DFT results

HISS gives NaLaRuH6 in F-43m (+6.75% shear strain between [001] and [110]) a calculated minimum direct band gap of 4.502 eV.
HSE06 gives orthorhombic lanthanum gallate ((001)-plane biaxial strain: -1.5%) a calculated minimum direct band gap of 5.428 eV. Experiment gives unstrained LaGaO3 (Pnma) a band gap of 4.4 eV.
PBE0-1/3+SOC gives Hg$_3$Te$_2$Cl$_2$ in I2$_1$3, #199 a calculated minimum direct band gap of 3.981 eV. Measurements on it find a smallest direct gap of 2.82 eV (295 K, absorption edge).
HSE06 gives GeTiO$_3$ in R$\bar{3}$, #148 (remark: doubtful: it relaxed to a cell whose proportions differ from the given one's by over 8%) a calculated minimum direct band gap of 2.840 eV.
HSE06+D3 predicts that ZrTeHBr in R3m (on the lattice of ZrTeHI) has a calculated minimum direct band gap of 2.478 eV.
RS-DDH gives InGaO$_3$ in Cmc2$_1$, #36 (uniaxial strain ∥ [100]: +1.5%, transverse dimensions constant) a calculated minimum direct band gap of 4.078 eV. As measured, unstrained InGaO3 (β-Ga2O3 type, C2/m) has a band gap of 3.3 eV (approximate).
DD-PBE0 predicts that CaCl4 in P-1 has a calculated minimum direct band gap of 5.035 eV.
HSE06 gives SrHfO3 in Cmcm (-1.5% biaxial strain in the (001) plane) a calculated minimum direct band gap of 4.854 eV. In experiments on SrHfO3 (Pnma), the band gap is 6.1 eV (film, spectroscopic ellipsometry).